Calculated properties

Task: estimate the DFT-HSE06 result for Cu4MoO5 (space group P-43m).
Answer: formation energy -1.03 eV/atom

Task: estimate the DFT-r2SCAN result for NbNi4Bi (space group P4/nmm).
Answer: volume 15.4 Å³/atom

Q: What does r2SCAN+U give for PtTi<sub>5</sub>O<sub>12</sub> (space group F222, #22)?
A: The formation energy is -2.81 eV/atom.

Task: estimate the DFT-HSE06 result for potassium strontium orthophosphate (space group Pnma, #62).
Answer: calculated band gap 7.10 eV

Q: What does DFT-r2SCAN give for HfZrCo<sub>2</sub>Si<sub>8</sub>Sb<sub>4</sub> (space group I422, #97)?
A: The formation energy is 0.14 eV/atom.

Q: What does a learned potential, on slabs that it relaxed and DFT didn't give for potassium orthophosphate (space group P2<sub>1</sub>3, #198)?
A: The mean surface energy of the equilibrium shape, from slabs that a learned potential relaxed and DFT didn't is 0.46 J/m², the share of the equilibrium shape on its main form of face, from slabs that a learned potential relaxed and DFT didn't is 73 %, the flatness of the equilibrium shape, from slabs that a learned potential relaxed and DFT didn't is 1, the elongation of the equilibrium shape, from slabs that a learned potential relaxed and DFT didn't is 1 and the sphericity of the equilibrium shape, from slabs that a learned potential relaxed and DFT didn't is 0.95.

Q: What does DFT-r2SCAN give for the (001) surface of Zr<sub>2</sub>IrPd<sub>2</sub>Cd<sub>2</sub> (space group I4/mmm, #139)?
A: The surface energy is 0.80 J/m2.

Task: estimate the DFT-r2SCAN result for Ca<sub>4</sub>TiSn<sub>3</sub>O<sub>12</sub> (space group P-1, #2).
Answer: net magnetic moment 0.00 μB/atom

Task: estimate the DFT-r2SCAN result for Ba<sub>6</sub>Pb<sub>2</sub>Ti<sub>3</sub>SnO<sub>18</sub> (space group Cm, #8).
Answer: formation energy -2.73 eV/atom

Q: What does DFT-r2SCAN give for Ba<sub>2</sub>SrSi<sub>4</sub> (space group P4<sub>2</sub>/mnm, #136)?
A: The net magnetic moment is 0.00 μB/atom.

Q: What does DFT-r2SCAN give for SrHgO<sub>2</sub> (space group R-3m, #166)?
A: The volume is 20.2 Å³/atom.
Experimentally, SrHgO2 (P3221) has a volume of 20.14 Å³/atom (diffraction).

Task: estimate the DFT-r2SCAN result for face-centered cubic aluminium.
Answer: volume 15.9 Å³/atom
In the lab, it shows a volume of 16.41 Å³/atom (diffraction).

Task: estimate the DFT-HSE06 result for lead thiohypodiphosphate (space group P2<sub>1</sub>/c, #14).
Answer: calculated band gap 2.99 eV
When it is measured, the band gap is 2.46 eV (monoclinic).

Task: estimate the DFT-r2SCAN result for Ni<sub>2</sub>PtGa<sub>3</sub> (space group P2<sub>1</sub>2<sub>1</sub>2<sub>1</sub>, #19).
Answer: volume 13.2 Å³/atom

Task: estimate the DFT-HSE06 result for ordered Cd<sub>0.25</sub>Zn<sub>0.75</sub>Se (space group P-43m, #215).
Answer: calculated least direct gap 2.16 eV
In experiments on Cd0.25Zn0.75Se (alloy, F-43m), the band gap is 2.46 eV (film, 15 K, photoluminescence).

Task: estimate the DFT-r2SCAN result for TiAl2 (space group Cmmm).
Answer: net magnetic moment 0.00 μB/atom

Task: estimate the DFT-PBEsol result for nickel monophosphide (space group Pbca, #61) (compare: mixture).
Answer: volume in PBEsol 12.25 Å³ per atom and formation energy in PBEsol -0.534 eV per atom
Experimentally, it has a volume of 12.72 Å³/atom (diffraction).

Q: What does r2SCAN+rVV10 give for Nb<sub>2</sub>MoO<sub>8</sub> (space group Cmcm, #63)?
A: The net magnetic moment is 0.00 μB/atom.

Task: estimate the DFT-r2SCAN result for the (310) surface of ScHf<sub>5</sub>Pd<sub>16</sub>Si<sub>7</sub> (space group I4mm, #107).
Answer: surface energy 1.88 J/m2

Task: estimate the DFT-HSE06 result for Sr<sub>2</sub>Ca<sub>3</sub>PbS<sub>6</sub> (space group C2/m, #12).
Answer: calculated band gap 3.33 eV

Task: estimate the r2SCAN+U+rVV10 result for PbMn2O5 (space group P-1).
Answer: calculated band gap 1.66 eV

Task: estimate the r2SCAN+rVV10 result for the (211) surface of Pt<sub>7</sub>Te (space group Fm-3m, #225) (remark: perhaps lowered by a distortion).
Answer: surface energy 1.07 J/m2

Q: What does r2SCAN+rVV10 give for AgMgCl<sub>3</sub> (space group R-3, #148)?
A: The shear modulus is 10 GPa and the Young's modulus is 27 GPa.

Task: estimate the DFT-r2SCAN result for CuZnSc2GaO6 (space group C2/m).
Answer: formation energy -2.59 eV/atom

Q: What does a hybrid's calculation of manganese's light (HSE06 ΔSCF on r2SCAN+U's structure, scaled to measurement) give for magnesium selenide (space group I4/m, #87) (ion: Mn2+)?
A: The energy of Mn²⁺'s emission is 1.78 eV.

Q: What does DFT-HSE06 give for Sc<sub>2</sub>Ge<sub>3</sub>Cl<sub>12</sub> (space group P31m, #157)?
A: The calculated least direct gap is 3.79 eV and the calculated band gap with spin-orbit coupling is 3.73 eV.

Q: What does DD-r2SCANH with spin-orbit coupling give for Sr3Mg4ON4 (space group R-3m)?
A: The excess of the least direct gap over the band gap by DD-r2SCANH is 0.09 eV.

Task: estimate the DFT-PBEsol result for KBaScWO6 (space group F-43m).
Answer: shear modulus 96 GPa and Young's modulus 240 GPa

Task: estimate the DFT-r2SCAN result for the (01-12) surface of TiWN<sub>2</sub> (space group R3m, #160).
Answer: surface energy 1.94 J/m2

Q: What does DFT-r2SCAN give for the (001) surface of Co<sub>5</sub>Pd<sub>10</sub>B (space group I4, #79) (slab: large)?
A: The adsorption energy of H2O by r2SCAN is -0.33 eV, the adsorption energy of NH3 by r2SCAN is -0.57 eV and the adsorption energy of H2O less that of NH3 by r2SCAN is 0.24 eV.

Task: estimate the DFT-r2SCAN result for V<sub>7</sub>Si<sub>16</sub> (space group F222, #22) (remark: the magnetic order is undecided).
Answer: largest atomic moment 0.15 μB, magnetisation 0.02 T, size of the spin polarisation at Fermi level 7 % and lead of parallel spins over the best other order 1 meV per magnetic atom

Task: estimate the DFT-r2SCAN result for YSbO<sub>3</sub> (space group P2<sub>1</sub>/c, #14).
Answer: calculated least direct gap 2.58 eV